{"formula": "Pd₂Cu₁₃", "sg": "P1̄", "case": "neutral missing copper atom (v_Cu) (site 4 of 7), 30-atom cell, Cu-rich", "xc": "DFT (PBEsol)", "energy of formation [eV]": 1.28}
{"formula": "RuIr₂NiAl₄ (110)", "sg": "P4mm", "case": "4.2 Å film", "xc": "DFT (PBEsol)", "E_vac − E_F [eV]": 4.92}
{"formula": "BaCdAsF (100)", "sg": "P4/nmm", "case": "10.9 Å film", "xc": "WC", "E_vac − E_VBM [eV]": 3.44}
{"formula": "ordered LiTe₀.₅S₁.₅", "sg": "P2₁/c", "xc": "HSE06 hybrid DFT", "remark": "doubtful: the result may owe much to the strain of another method's geometry", "computed band-gap energy [eV]": 1.39, "experiment": "band gap = 1.95 eV (powder, diffuse reflectance)"}
{"formula": "Y₆Sc₆ON₁₁", "sg": "P1̄", "case": "close pair", "xc": "MACE-MPA-0 (machine-learned potential)", "E(pair) − E(isolated defects) [eV]": 0.233}
{"formula": "Ga₄Al₃P₇", "sg": "Imm2", "case": "neutral missing phosphorus atom (v_P) (site 1 of 4), 28-atom cell", "xc": "r2SCAN meta-GGA", "mean outward displacement of first-shell atoms from the defect site [Å]": -0.211, "maximum host-atom displacement [Å]": 0.487}
{"formula": "TaNb2WS8", "sg": "R3m", "case": "Se substituting for S (site 5 of 8), 1 in 24", "xc": "HSE06+D3(BJ)", "remark": "doubtful: the cell isn't fully relaxed", "substitution energy [eV]": 0.56}
{"formula": "chromium tetraphosphide", "sg": "C2/c", "xc": "r2SCAN meta-GGA", "ΔH_f [eV per atom]": -0.29}